Calculated properties

Measurements on SnO2 (P42/mnm) find a formation enthalpy of -580.9 kJ/mol (298 K, Barin thermochemical tables).
Task: estimate the PBE+D3 result for SnO2 [P3221] (remark: doubtful: it includes the strain energy of another functional's geometry).
Answer: E_form -1.35 eV atom⁻¹

Task: estimate the PBE result for HfTi2TaN4 [P3m1].
Answer: E_form -1.46 eV atom⁻¹

Q: What does LAK give for hexagonal BiTaS4 [P-6m2, hexagonal] (remark: doubtful: it includes the strain energy of another functional's geometry)?
A: The E_form is -0.37 eV atom⁻¹.

Q: What does r²SCAN give for orthorhombic Au3In5Sn3Sb [Amm2, orthorhombic] (remark: doubtful: it includes the strain energy of another functional's geometry)?
A: The E_form is -0.11 eV atom⁻¹.

Q: What does PBE+D2 give for orthorhombic ordered Cd0.5Zn0.5HF [Cmmm, orthorhombic] (remark: doubtful: it includes the strain energy of another functional's geometry)?
A: The E_form is -0.93 eV atom⁻¹.

Experimentally, CaAl2 (Fd-3m) has a formation enthalpy of -100 kJ/mol.
Task: estimate the PBE result for C15 CaAl2 [Fd-3m, cubic].
Answer: E_form -0.33 eV atom⁻¹

Task: estimate the MACE-MPA-0 (machine-learned potential) result for monoclinic ordered Hf0.25Zr0.75O2 [C2/m, monoclinic].
Answer: E_form -3.50 eV atom⁻¹

Task: estimate the r2SCAN+SOC result for tetragonal Li2BC2 [I4/mmm, tetragonal].
Answer: E_form 0.68 eV atom⁻¹

Q: What does PBE+D3(BJ) give for hexagonal MoReSe4 [P-6m2, hexagonal]?
A: The E_form is -0.38 eV atom⁻¹.

Task: estimate the PBE result for trigonal ordered HgS0.25Se0.25Te0.5 [P3m1, trigonal] (remark: doubtful).
Answer: E_form -0.13 eV atom⁻¹

Q: What does AM05 give for monoclinic ordered CoNiSi0.5Ge1.5 [Pm, monoclinic] (remark: doubtful: it includes the strain energy of another functional's geometry)?
A: The E_form is -0.43 eV atom⁻¹.

Task: estimate the PBEsol+D3(BJ) result for cubic LiAg2Ga [Fm-3m, cubic] (remark: doubtful: it includes the strain energy of another functional's geometry).
Answer: E_form -0.23 eV atom⁻¹

Q: What does r²SCAN give for Sr2TiZrO6 [P4/mmm]?
A: The E_form is -3.53 eV atom⁻¹.

Q: What does LDA give for orthorhombic NaTiSSe [Pmm2, orthorhombic]?
A: The E_form is -1.04 eV atom⁻¹.

Q: What does MACE-MPA-0 (machine-learned potential) give for monoclinic HfPtSe2Te2 [P2/m, monoclinic]?
A: The E_form is -0.62 eV atom⁻¹.

Task: estimate the rev-vdW-DF2 result for trigonal Cu2AuIn2 [P3m1, trigonal] (remark: doubtful: it includes the strain energy of another functional's geometry).
Answer: E_form -0.05 eV atom⁻¹